When RhGa (Pm-3m) is measured, the volume is 13.55 Å³/atom (diffraction). rev-vdW-DF2 predicts that B2 RhGa [Pm-3m] has a V/N of 13.8 Å³ per atom.
SCAN gives C14 Laves phase TiCr2 an elastic constant C33 of 317 GPa, an elastic constant C44 of 55.3 GPa and an elastic constant C66 of 91.6 GPa.